Computed values

Crystal, Symmetry, System, experimental value, Method, Remark, Result
GeHf2O6, C222, -, -, DFT-PBEsol, -, effective mass of electrons 0.65 m_0
CuWO4, P-1, +3% (010) biaxial strain, unstrained CuWO4 (P-1): volume 11.10 Å³/atom (diffraction), CHGNet 0.3.0+D3(BJ) (machine-learned potential), -, volume per atom 12 A^3/atom
PtAu, P-6m2, +2.25% biaxial strain in the (0001) plane, -, PET-OMAD-S (machine-learned potential), -, volume per atom 16 A^3/atom
C49 TiSi2, Cmcm, +0.75% uniaxial strain along [010], "TiSi2 (Cmcm): a = 3.55, b = 13.49, c = 3.55 Å (film, X-ray diffraction, on the paper's own axes); unstrained TiSi2 (C49, Cmcm): density 3.9 g/cm³", DFT-PBEsol, -, length of lattice vector a 3.512 angstrom; unit cell dimension b 13.45 angstrom; c lattice constant 3.553 angstrom; density 4.118 g/cm3; mean NN distance 2.485 angstrom; shortest Si–X distance (X in the first shell) 2.393 angstrom
Cs2CdPbI6, Fm-3m, -, -, DFT (LDA), -, effective mass of electrons 0.19 m_0
InGaN2, P3m1, +0.75% uniaxial deformation along [1-100], -, DFT-PBEsol, -, average transverse strain -0.204 %
Ga3AlO6, Cm, +2% uniaxial deformation along [001], -, DFT (LDA), -, strain energy 2.889 meV atom⁻¹; tension-positive uniaxial stress 4.634 GPa
AlS, -, atomically thin sheet, -, DFT-PBEsol, -, ionization energy 6.2 eV
AlGaO3, R3c, +3.6% biaxial strain in the (0001) plane, -, DFT (LDA), doubtful, directionally averaged hole effective mass (harmonic mean) 0.937 m_0
Y2O3, R-3c, -, Y2O3 (Ia-3): band gap 5.7 eV, DFT-HSE06, -, calculated Eg (direct) 6.216 eV
Fe4GeSi3, R3, +1% (0001) biaxial strain, -, DFT-PBEsol, -, volume per atom 11 A^3/atom
Na6Cl5I, Cmmm, -, -, PET-MAD-S 1.6 (machine-learned potential), -, isotropic shear modulus μ (Hill approximation) 14.47 GPa; aggregate Young's modulus Y (VRH) 36.43 GPa